Computed values

r²SCAN with spin–orbit coupling predicts that Cu2CaK2Br6 in C2/m, monoclinic has a band gap E_g including spin-orbit coupling (r2SCAN) of 2.47 eV.

r²SCAN with spin–orbit coupling gives B2 RbH a band gap E_g including spin-orbit coupling (r2SCAN) of 2.94 eV. In the lab, RbH (Fm-3m) shows an optical gap of 4.91 eV (at an unstated temperature, by optical transmission).

r²SCAN with spin–orbit coupling gives C13H16Br2Zr in P-1 a band gap E_g including spin-orbit coupling (r2SCAN) of 2.15 eV.

r²SCAN with spin–orbit coupling gives Hg2I3Cl in Pmm2, orthorhombic a band gap E_g including spin-orbit coupling (r2SCAN) of 1.08 eV.

r²SCAN with spin–orbit coupling gives K2H4TeO6 in C2/c, monoclinic a band gap E_g including spin-orbit coupling (r2SCAN) of 3.72 eV.

r²SCAN with spin–orbit coupling gives HfAg2F6 in P2_1/c, monoclinic a band gap E_g including spin-orbit coupling (r2SCAN) of 2.79 eV.

r²SCAN with spin–orbit coupling predicts that Hf2ON2 in P1 has a band gap E_g including spin-orbit coupling (r2SCAN) of 2.33 eV.

r²SCAN with spin–orbit coupling gives AgCuTiTe3 in C2/m a band gap E_g including spin-orbit coupling (r2SCAN) of 0.11 eV.

r²SCAN with spin–orbit coupling predicts that Cs2UO2(P2O7) in Pmmn has a band gap E_g including spin-orbit coupling (r2SCAN) of 2.32 eV.

r²SCAN with spin–orbit coupling predicts that Ba4Sb6O19 in I23, cubic has a band gap E_g including spin-orbit coupling (r2SCAN) of 1.84 eV.

r²SCAN with spin–orbit coupling gives OsOF4 in P212121 a band gap E_g including spin-orbit coupling (r2SCAN) of 0.97 eV.

r²SCAN with spin–orbit coupling gives Ba4H4ICl3 in P4mm, tetragonal a band gap E_g including spin-orbit coupling (r2SCAN) of 3.47 eV.

r²SCAN with spin–orbit coupling predicts that HfY3Na3Se8 in R-3m, rhombohedral has a band gap E_g including spin-orbit coupling (r2SCAN) of 1.71 eV.

r²SCAN with spin–orbit coupling predicts that Rb2KScH6 in Fm-3m has a band gap E_g including spin-orbit coupling (r2SCAN) of 3.44 eV.

r²SCAN with spin–orbit coupling gives SnInCsBr4 in I4mm, tetragonal a band gap E_g including spin-orbit coupling (r2SCAN) of 1.19 eV.

r²SCAN with spin–orbit coupling gives LiNa2IBr6 in P1, triclinic a band gap E_g including spin-orbit coupling (r2SCAN) of 1.62 eV.

r²SCAN with spin–orbit coupling gives NaK3H4 in Cmmm, orthorhombic a band gap E_g including spin-orbit coupling (r2SCAN) of 3.49 eV.

r²SCAN with spin–orbit coupling gives Ga2Ca3As4 in Pnnm, orthorhombic a band gap E_g including spin-orbit coupling (r2SCAN) of 0.52 eV.

r²SCAN with spin–orbit coupling predicts that BaCsAs in Pnma, orthorhombic has a band gap E_g including spin-orbit coupling (r2SCAN) of 1.59 eV.

r²SCAN with spin–orbit coupling predicts that AlLi3H6 in P2_1/c, monoclinic has a band gap E_g including spin-orbit coupling (r2SCAN) of 4.00 eV.

r²SCAN with spin–orbit coupling gives NbNa2FrS4 in I-42m, tetragonal a band gap E_g including spin-orbit coupling (r2SCAN) of 2.45 eV.

r²SCAN with spin–orbit coupling predicts that YAsO3 in R3m has a band gap E_g including spin-orbit coupling (r2SCAN) of 4.66 eV.

r²SCAN with spin–orbit coupling predicts that C2H10CdCl4N2 in P2_1/c, monoclinic has a band gap E_g including spin-orbit coupling (r2SCAN) of 4.00 eV.

r²SCAN with spin–orbit coupling gives monoclinic AlNbO4 in C2/m a band gap E_g including spin-orbit coupling (r2SCAN) of 4.04 eV.